Simulation summary

PBEsol predicts that Ti2MoWSe2S2 [P3m1] (1 + 1 superlattice) has an energy of formation of -0.7 eV/atom.
PBEsol predicts that Si3CSn2 [I-4m2] has an energy of formation of 0.5 eV/atom.
LDA gives S2 Se2 Sn1 Zr1 [P3m1] an energy of formation of -1.0 eV/atom.
PBE+D3(BJ) gives Cd2 Se3 Zn1 [P3m1] (remark: doubtful: it includes the strain energy of another functional's geometry) an energy of formation of -0.6 eV/atom.
MS2 predicts that Ge1 Si7 Ta2 W2 [Imm2] (superlattice, 1/1 stacking) (remark: doubtful: it includes the strain energy of another functional's geometry) has an energy of formation of -0.2 eV/atom.
PBEsol predicts that Al2 Ba1 Ga2 [I4/mmm] (superlattice, 1/1 stacking) has an energy of formation of -0.4 eV/atom.
PBE gives Sn4TeSSe2 [P4/mmm] (3 + 3 superlattice) an energy of formation of -0.4 eV/atom.
PET-OMAD-S (machine-learned potential) gives Li4 S4 Ti1 [I-42m] an energy of formation of -1.3 eV/atom.
PET-OMat-S (machine-learned potential) predicts that Au2 Ge1 In1 Ni2 Pd2 [P3m1] (superlattice, 2/2 stacking) has an energy of formation of 0.1 eV/atom.
MACE-MPA-0 (machine-learned potential) gives Br1 Cl1 Li6 O2 [P4/mmm] (superlattice, 1/1 stacking) an energy of formation of -1.8 eV/atom.
MS2 predicts that Cd2 Ge1 N4 Si1 [P3m1] (superlattice, 2/2 stacking) (remark: doubtful: it includes the strain energy of another functional's geometry) has an energy of formation of 0.2 eV/atom.
PET-MAD-S 1.6 (machine-learned potential) gives orthorhombic platinum silicide [Pnma] an energy of formation of -0.7 eV/atom. As measured, it has a formation enthalpy of -120 kJ/mol (298.15 K).